First-principles data

According to r²SCAN-L, S3Sc4Se in P63/mmc, #194 has a D(E) averaged from about 0.4 eV below to about 0.4 eV above E_F of 0.491 states/eV per atom.
According to PBEsol, a C4MoSi3(010) slab in Cm, #8 (d_slab = 4.6 Å) has an E_vac − E_F of 4.79 eV.
According to r²SCAN+SOC, LaPd in Pnma, #62 has a D(E) averaged from about 0.4 eV below to about 0.4 eV above E_F of 0.713 states/eV per atom.
According to r²SCAN, BaCuO2 in P3121 has a cell length a of 5.691 Å, a lattice parameter c of 6.942 Å, a volumetric mass density of 5.958 g/cc, an average nearest-neighbor distance of 2.057 Å and a closest atom–atom distance of 1.852 Å.
According to PBEsol+DMFT, antimony-site silicon in SbTi3 in I4/mmm, #139 (1/9 substitution) has a largest long-lived d-shell local moment in the paramagnetic state of 0.579 μ_B and a largest equal-time local magnetic moment of any d shell of 1.741 μ_B.
According to r²SCAN, a neutral tin-on-germanium antisite (next to 1 Ge, 1 Si and 2 Sn) in Ge5Si8Sn in Cm, #8 (pure-element reservoirs, 28-atom supercell) has a defect formation energy of 0.63 eV.
According to vdW-DF3-opt1, Pd12Sc3Zr in P4/mmm, #123 has a D(E) averaged from about 0.4 eV below to about 0.4 eV above E_F of 0.589 states/eV per atom.
According to PET-MAD-S 1.6+D3(BJ) (machine-learned potential), Hf3S5Se3Ti in Cm, #8 has a volume of 22.4 Å³ per atom.
At the TPSSh level, silicon-site chromium in andalusite (Al2O5Si) (1/4 substitution) shows a theoretical largest spacing between adjacent energy levels near the Fermi level of 3.287 eV, a theoretical energy gap between occupied and unoccupied states of 3.287 eV, a total spin magnetic moment of the cell of 2 μ_B and a maximum local spin moment of 1.867 μ_B. Experimentally, undoped Al2O5Si (andalusite, Pnnm) has a band gap of 9.2 eV (300 K, normal-incidence specular reflectance).
According to HSEsol+SOC, a 2D sheet of Br6CaTh in Pmma, #51 (2-layer stack) (remark: doubtful: the cell may not be fully relaxed) has an electron affinity of 4.00 eV.
According to r²SCAN, LaCoIrGe2 in I-4m2 has a ΔE_f of -0.68 eV/atom.
At the HSE06 level, an AsBiNa6(11-20) slab in P-6m2, #187 (d_slab = 13.1 Å) shows an average nearest-neighbor distance of 2.984 Å, a slab thickness d between the centres of the outermost atoms of 11.06 Å and a closest atom–atom distance of 2.848 Å.
At the r²SCAN level, Cu4Lu2O4SSc2Se3 in I4mm, #107 shows a volumetric mass density of 7.074 g/cc, an average nearest-neighbor distance of 2.270 Å, a cell length a of 5.287 Å, a lattice parameter c of 17.25 Å, a mean nearest-neighbour (NN) distance of selenium for a coordination number of 4 of 2.515 Å and a mean nearest-neighbour (NN) distance of sulfur for a coordination number of 4 of 2.357 Å.
At the GAM level, nitrogen-site sulfur in Al3NZr5 in P63/mcm, #193 (1/4 substitution) shows a D(E) averaged from about 0.4 eV below to about 0.4 eV above E_F of 0.695 states/eV per atom.
At the r²SCAN level, hafnium-site tantalum in AlAuHfNi in P-3m1, #164 (1/8 substitution) shows a cell length a of 4.236 Å, a lattice parameter c of 8.302 Å, a mean shortest interatomic distance from the doping site of 2.435 Å and a ΔV/V (per-atom volumes) of -0.637 %.
At the mBEEF level, the (110) surface of MgPtIn in I4mm (14.7 Å film) (remark: doubtful: it includes the strain energy of another functional's geometry) shows a surface formation energy of 0.74 J m⁻².
At the HSE06 level, tungsten-site antimony in Ba2O5W in Pnma, #62 (1/4 substitution) shows a theoretical largest spacing between adjacent energy levels near the Fermi level of 2.473 eV, a theoretical energy gap between occupied and unoccupied states of 1.107 eV, a total spin magnetic moment of the cell of 1 μ_B and a maximum local spin moment of 0.478 μ_B. Measurements on undoped Ba2O5W (Pnma) find a band gap of 3.9 eV (powder, UV-vis diffuse reflectance).
According to HSE06, an AsIn3S3(010) slab in Cm, #8 (d_slab = 10.1 Å) has a theoretical VBM–CBM gap of 2.00 eV.
According to r²SCAN, a Co2Ni7(11-20) slab in P-31m, #162 (d_slab = 8.5 Å) has a magnetic moment of 1.02 μB per atom.
According to r²SCAN, a NiP3W2(100) slab in C2/m, #12 (d_slab = 12.1 Å) has an average nearest-neighbor distance of 2.339 Å, a slab thickness d between the centres of the outermost atoms of 10.84 Å and a closest atom–atom distance of 2.270 Å.
According to PET-OMAD-S (machine-learned potential), GeIrLa in P63/mmc, #194 has a ΔE_f of -0.82 eV/atom.
At the r²SCAN+rVV10 level, a neutral chromium interstitial in AlCrSe3 in Cmc21, #36 (pure-element reservoirs, 30-atom supercell) shows a defect formation energy of 0.64 eV.
At the TM level, a neutral Zn vacancy (site 4 of 4) in CdZn7O8 in Pmm2 (32-atom cell, from the pure elements) (remark: doubtful: it includes the strain energy of another functional's geometry) shows a defect formation energy of 5.54 eV.
According to r²SCAN, Mg substituting for Cu in SrCuTaS4 in P21/m (1 in 4) has a theoretical largest spacing between adjacent energy levels near the Fermi level of 1.802 eV and a theoretical energy gap between occupied and unoccupied states of 0.228 eV.